Computed values

CsBe3CoF9 (P-6c2) | DFT-r2SCAN | maximum local spin moment: 2.790 μB
LaPd2As2 (I4/mmm), -1% biaxial strain in the (001) plane | DFT (LDA) | V/N: 18.4 Å^3/atom
Ba2RuNbO6 (P4/mmm, no. 123) | LDA (VWN) | net magnetization: 0.07 μ_B/atom
Ti (Im-3m, no. 229) | DFT-PBE | V/N: 17.2 Å^3/atom; vs experiment: volume 17.68 Å³/atom (298 K, diffraction)